At the rVV10 level, Hf2Sn2Se5S3 (Cm, #8) shows a volume of 25.6 Å^3/atom. In the lab, SiC (R3m) at ambient pressure shows a volume of 10.33 Å³/atom (diffraction). According to vdW-DF-cx, SiC (Imm2, #44) (under an applied pressure of 16 GPa) has a volume of 10.7 Å^3/atom. At the PET-OMAD-S (machine-learned potential) level, Zn4Te3Se (Amm2, #38) shows a volume of 28.0 Å^3/atom. At the PBEsol level, ZrGaSe (P4/nmm, #129) shows a volume of 18.7 Å^3/atom. At the PBEsol level, LuScN2 (Cmmm, #65) shows a volume of 12.1 Å^3/atom. In the lab, KNbS2 (P63/mmc) shows a volume of 19.65 Å³/atom (diffraction). At the HSE03 level, KNbS2 (P-6m2, #187) shows a volume of 19.9 Å^3/atom. According to r2SCAN, Mg2SeTe (P4/mmm, #123) has a volume of 23.5 Å^3/atom. At the MS-B86bl level, V3AgCu (I4mm) shows a volume of 13.7 Å^3/atom. At the PBEsol level, Sr2NiZnN (P4/mmm, #123) shows a volume of 20.4 Å^3/atom. At the PBEsol level, WS (P-6m2, #187) shows a volume of 14.1 Å^3/atom. At the HSE06 level, ScPtPdIn (F-43m, #216) shows a volume of 17.5 Å^3/atom. According to PBEsol, MoTiSiGe3 (C2, #5) (-2.25% (010) biaxial strain) has a volume of 14.4 Å^3/atom. At the r2SCAN level, RbGeSbBr6 (P312) (+1% uniaxial strain along [0001]) shows a volume of 38.7 Å^3/atom. According to HSE06, TaNiSi (F-43m, #216) (+1% (001) biaxial strain) has a volume of 14.9 Å^3/atom. At the LDA level, BaZn3Si (R3m, #160) shows a volume of 21.2 Å^3/atom. At the PET-OMAD-S (machine-learned potential) level, cubic perovskite CsMgCl3 (Pm-3m) shows a volume of 25.4 Å^3/atom. At the LDA level, CoAl3 (Cmcm, #63) shows a volume of 13.1 Å^3/atom. Experimentally, Zr2CuSb3 (P-4m2) has a volume of 22.51 Å³/atom (diffraction). At the SCAN level, Zr2CuSb3 (P-4m2, #115) shows a volume of 21.7 Å^3/atom. According to HSE12s, MnRu2Bi (Immm, #71) has a volume of 15.8 Å^3/atom. According to PET-OMat-S (machine-learned potential), CsBe4P3 (P4/mmm) has a volume of 17.2 Å^3/atom. According to vdW-DF2, NaLiMgS2 (P3m1) has a volume of 20.8 Å^3/atom. According to rev-vdW-DF2, GeC (P42/mnm) has a volume of 13.0 Å^3/atom. According to PBEsol, Na2InI3 (Immm) has a volume of 35.5 Å^3/atom. At the PBEsol level, CuIn (C2/m, #12) shows a volume of 17.4 Å^3/atom. At the PET-MAD-S 1.6 (machine-learned potential) level, InAlPAs (P3m1, #156) (under an applied pressure of 3 GPa) shows a volume of 23.3 Å^3/atom. At the HSE06 level, Co5NiAl2 (I4/mmm, #139) shows a volume of 11.8 Å^3/atom. Experiment gives Si (Fd-3m) a volume of 20.02 Å³/atom (300 K, diffraction). At the CHGNet 0.3.0 (machine-learned potential) level, bct Si (I4/mmm) shows a volume of 21.5 Å^3/atom. According to PET-OMAD-S (machine-learned potential), Au6LiAgZn4 (I4/mmm) (remark: doubtful: it relaxed to a cell whose proportions differ from the given one's by over 8%) has a volume of 15.5 Å^3/atom. At the PET-OMat-S (machine-learned potential) level, Pd8Te (I4/mmm) (-2% uniaxial strain along [001]) shows a volume of 15.9 Å^3/atom. According to rev-vdW-DF2, Ca2PdAu (Amm2) has a volume of 24.2 Å^3/atom. At the MACE-MPA-0 (machine-learned potential) level, Ga4C3 (R-3m, #166) shows a volume of 12.4 Å^3/atom. According to PET-OMAD-S (machine-learned potential), PbBiVO5 (P-1) (-1.5% uniaxial strain along [001]) has a volume of 15.5 Å^3/atom.